| formula | space group | system | method | calculated band gap [eV] | experimental value |
|---|---|---|---|---|---|
| GeSi₃ | P4̄m2 | - | PBE0 | 1.61 | - |
| Ga₃AlO₆ | R32 | ordered R32 structure with 38% unlike-atom pairs | HSE06@PBE | 4.69 | Al0.5Ga1.5O3 (alloy, monoclinic beta, C2/m): band gap = 5.15 eV (film, XPS energy loss onset) |
| CuScW₂O₈ | P2 | - | r²SCAN | 0.95 | - |
| YSc₂N₃ | C2/m | (100) plane strained biaxially by +3% | DFT-LDA | 0.00 | - |
| V2AlGaO6 | R3 | - | GGA-PBEsol | 0.00 | - |
| 4H-ZnS | P6₃mc | - | HSE06@PBE | 3.47 | band gap = 3.85 eV (4H) |
| AsI3 | R-3 | +2% uniaxial strain along [1-100], other dimensions held | PBE0@PBE | 3.50 | unstrained AsI3 (R-3): band gap = 2.08 eV (293 K, indirect, optical absorption) |
| WMoTe₄ | P6̄m2 | +1.6% biaxial strain parallel to (0001), zero out-of-plane strain | GGA-PBE | 0.68 | - |
| PbHgSeTe | R3m | - | revTPSS | 0.35 | - |
| monoclinic GaAlO₃ | C2/m | (001) plane strained biaxially by -2% | PBE0@PBE | 6.10 | GaAlO3 (alloy, R-3c): band gap = 6.45 eV (film, XPS energy-loss onset) |
| SrPbHfTiO₆ | Pmm2 | under uniaxial strain of -1.2% in the [100] direction | B3LYP | 4.07 | - |
| In₂BAs₃ | P3m1 | at the lattice parameters of Ga₂BAs₃ | GGA-PBE | 0.00 | - |
| monoclinic AlNbO₄ | - | - | r2SCAN+rVV10 | 4.10 | - |
| MoTe₂ | - | two-dimensional structure | HSE06@PBE | 1.51 | - |
| LuScSi2O7 | C2/c | - | HSE | 6.48 | - |
| SnGeSiN4 | Pm | -1.5% biaxial strain in the (100) plane | PBE0@PBE | 3.43 | - |